Within PET-OMat-S (machine-learned potential), tetragonal Cd₂ZnTe₃ (I-4m2, #119) is found to have an atomic volume of 34 A^3/atom. monoclinic Hf₄PdCd (C2/m, #12) was studied in PBE, where its E_f equals -0.3 eV per atom. Within mBJ, rhombohedral Zn₂HfGeO₆ (R3, #146) is found to have a computed band gap Eg of 5.0 eV. The (11-20) surface of NaBiS2 (R-3m) (4.0 Å film) was studied in HSE06@PBE, where its computed minimum direct energy gap equals 3.346 eV. Measurements on NaBiS2 (alloy, Fm-3m) find a band gap of 1.4 eV (nanostructure, optical absorption).